Formula & Symmetry & System & Theory & Remark & Volume per atom [Å^3/atom] & experimental value \\
\hline
zinc-blende CdS & F-43m & - & LDA & - & 24.1 & volume = 24.81 Å³/atom (diffraction) \\
CaCd2Sb2 & P-3m1, #164 & - & PBE & - & 29.5 & volume = 28.44 Å³/atom (diffraction) \\
SnSiCO6 & P2, #3 & - & PBE & - & 13.4 & - \\
InGaAlN3 & Cmc21 & - & CHGNet 0.3.0 (machine-learned potential) & - & 12.6 & - \\
Nb2S3Se & P3m1, #156 & at 1.5 GPa & PBE+D3(BJ) & - & 18.8 & - \\
HgZnTe2 & R3m, #160 & (0001)-plane biaxial strain: +3% & rev-vdW-DF2 & - & 34.4 & - \\
GeSnSe4 & Imma, #74 & - & PBEsol & - & 25.2 & - \\
YSc4N5 & R-3m, #166 & +0.5% axial strain in the [0001] direction & PBEsol & - & 11.8 & - \\
RbIn3Se2 & P6/mmm, #191 & - & PBE & - & 30.8 & - \\
GeBi3SbS7 & P3m1, #156 & (0001)-plane biaxial strain: -3% & rev-vdW-DF2 & - & 23.9 & - \\
Sr2BiNbO6 & I4/m, #87 & at 7.5 GPa & MACE-MPA-0 (machine-learned potential) & - & 14.5 & - \\
NbW2MoS8 & Pmm2, #25 & - & GFN1-xTB (tight binding) & - & 17.0 & - \\
Cd2SSe & P-4m2 & - & Stillinger-Weber (force field) & - & 26.2 & - \\
rutile germanium(IV) oxide & - & at 2.5 GPa & PBEsol & - & 9.3 & GeO2 (P42/mnm) at ambient pressure: volume = 9.22 Å³/atom (diffraction) \\
SnSi4Ge5 & Cm, #8 & +3% axial strain in the [001] direction & SevenNet-l3i5 (machine-learned potential) & - & 23.5 & - \\
magnesium difluoride (MgF2) & R-3m, #166 & - & PBE+D3 & - & 11.4 & MgF2 (P42/mnm): volume = 10.87 Å³/atom (diffraction) \\
Mg3CdO4 & Pm-3m & -1% biaxial strain in the (111) plane & MACE-MPA-0+D3(BJ) (machine-learned potential) & - & 10.5 & - \\
CoAgSi2 & Pmc2_1, #26 & - & MACE-MPA-0 (machine-learned potential) & doubtful: it relaxed to a cell whose proportions differ from the given one's by over 8% & 14.0 & - \\
PbSb2Te4 & R-3m, #166 & - & rev-vdW-DF2 & - & 33.2 & - \\
LiBiSCl2 & Cmcm, #63 & - & PBE+D3(BJ) & - & 21.4 & - \\
ZrO2 & P42/nmc & +1.2% uniaxial strain along [001] & MACE-MPA-0 (machine-learned potential) & - & 11.9 & unstrained ZrO2 (P42/nmc): volume = 11.16 Å³/atom (diffraction) \\
V2Mo2O11 & R-3m, #166 & - & PBE+D3(BJ) & - & 14.1 & - \\
beta-pyrochlore CsW2O6 & - & (001)-plane biaxial strain: -1.5% & PBEsol & - & 15.1 & - \\
TlYS2 & R-3m, #166 & - & PBEsol & - & 25.0 & - \\
Zn5HgTe6 & P3m1, #156 & - & Stillinger-Weber (force field) & - & 29.2 & - \\
TaTiN2 & Imm2, #44 & (010)-plane biaxial strain: +3% & PET-OMat-S (machine-learned potential) & - & 10.9 & - \\
Mn2HfTiO6 & R3 & - & LDA & - & 10.6 & - \\
Li2HOCl & Pnma, #62 & - & MACE-MPA-0 (machine-learned potential) & - & 15.2 & - \\
Ag5CuSn6 & P-3m1 & -1.5% biaxial strain in the (0001) plane & LDA & - & 20.5 & - \\
SnGeSi2O8 & Pm, #6 & (001)-plane biaxial strain: +2% & PBEsol & - & 9.5 & - \\
TaSiAs & P4/nmm, #129 & (001)-plane biaxial strain: +0.5% & PET-OMAD-S (machine-learned potential) & - & 15.9 & unstrained TaSiAs (P4/nmm): volume = 16.03 Å³/atom (diffraction) \\
Lu3NiGa5 & P-62m & -1% uniaxial strain along [0001] & PBE & - & 18.4 & - \\